Bi3TaO7 (P-1) | r2SCAN | ε_∞ (r2SCAN) 5.77
orthorhombic Ba1 Cl3 Cs1 (Pnma) | r²SCAN+rVV10 | E_form -2.72 eV/atom
Co9S8 (Fm-3m), no spin | r²SCAN+rVV10 | ρ 5.76 g/cm3 | cohesive energy 4.54 eV/atom | Fermi-level density of states 0.313 per eV per atom; vs experiment: Co9S8 (Fm-3m): density 5.321 g/cm³ (pycnometry), cohesive energy 4.23 eV per atom
trigonal Cu1 F4 Li1 (P-3) | r2SCAN | total magnetic moment per atom 0.11 μB per atom
orthorhombic C2 Co16 Ga3 Ge4 Ti8 (Fmmm) | r2SCAN | V/N 11.8 A^3/atom
orthorhombic Al2 C1 N2 Si1 (Cmc2₁) | r2SCAN | V/N 10.4 A^3/atom
WO3 (R3) | r²SCAN+rVV10 | computed direct band gap 2.67 eV; vs experiment: WO3 (P21/c): smallest direct gap 3.5 eV (direct optical gap, photoelectrochemical)
rhombohedral Co2 Cu1 O6 Sc1 (R3) | r²SCAN+rVV10 | ferromagnetic stabilization energy at fixed geometry 57.0 meV per magnetic atom | change in the magnetic energy difference (antiparallel minus parallel) per 1% volume increase 0.69 meV per magnetic atom | (V_↑↑ − V_↑↓)/V_↑↓ 0.05 % | local moment size ratio m_FM/m_AFM 1.35
CsPbI3 (R-3) | r2SCAN | ε_∞ (r2SCAN) 3.95
tetragonal ditantalum silicide (P4/nmm) | r2SCAN | total magnetic moment per atom 0.00 μB per atom
tetragonal Ge2 Mg1 Tb2 (P4/mbm) | PBE (remark: 4f moments left out) | total magnetic moment per atom 0.00 μB per atom
cubic quadruple perovskite CaMn₇O₁₂ | PBE | V/N 10.1 A^3/atom; vs experiment: CaMn7O12 (R-3): volume 10.01 Å³/atom (250 K, diffraction)
KPt2Be (R-3m) | r²SCAN+rVV10 | E_form -0.18 eV/atom
orthorhombic Eu1 O6 Sr1 Zr2 (Pmn2₁) | r2SCAN | ρ 6.23 g/cm3 | formation energy with respect to competing phases 1 meV/atom | cohesive energy 6.82 eV/atom
defect chalcopyrite cadmium thiogallate | r2SCAN | V/N 22.9 A^3/atom; vs experiment: volume 22.37 Å³/atom (diffraction)
Na2PtAs2 (P21/c) | r2SCAN | E_form -0.64 eV/atom
CaMgCu2P2 (P-3m1) | HSE06 | computed E_g 0.18 eV
orthorhombic K1 Na1 Te1 (Pnma) | HSE06 | computed direct band gap 2.82 eV | ρ 3.09 g/cm3 | formation energy with respect to competing phases -28 meV/atom
rhombohedral Ba2 Ir1 Se6 Ta1 (R-3) | r²SCAN+rVV10 | bulk elastic modulus 81 GPa
orthorhombic K1 Mn1 O2 (Cmc2₁) | r²SCAN+U+rVV10 | E_form -1.93 eV/atom
orthorhombic potassium trichlorostannate (Pnma) | r²SCAN+rVV10 | ρ 2.95 g/cm3 | formation energy with respect to competing phases 30 meV/atom | cohesive energy 3.30 eV/atom
rhombohedral Li1 O3 Ru1 (R3c) | r2SCAN | computed direct band gap 0.76 eV
La2AlO3N (Cmcm) | HSE06 | computed direct band gap 1.99 eV
orthorhombic Ca2 La2 Li2 Te5 (Imm2) | PBE | total magnetic moment per atom 0.00 μB per atom
Mg2Rh4Sn3 (R-3m) | r2SCAN | ρ 8.78 g/cm3 | cohesive energy 4.50 eV/atom | Fermi-level density of states 0.23 per eV per atom
rhombohedral Na1 O6 Pr1 Tc2 (R32) | HSE06 (remark: 4f levels left out) | computed E_g 2.64 eV
monoclinic Br4 Cr1 K2 (C2/m) | r²SCAN+rVV10 | V/N 36.2 A^3/atom
hexagonal H6 La1 Ni2 (P6/mmm) | r2SCAN | total magnetic moment per atom 0.00 μB per atom
Mg3Sb2 (P-3m1) | r2SCAN | formation energy with respect to competing phases 21 meV/atom
RhO2H (Pnnm) | r²SCAN+D4 | ρ 6.96 g/cm3
tetragonal Np1 O6 Ta2 (P4/mmm) | r2SCAN | E_form -3.17 eV/atom
rhombohedral Cl6 Mn1 Mo1 (R-3) | r²SCAN+rVV10 | E_form -1.33 eV/atom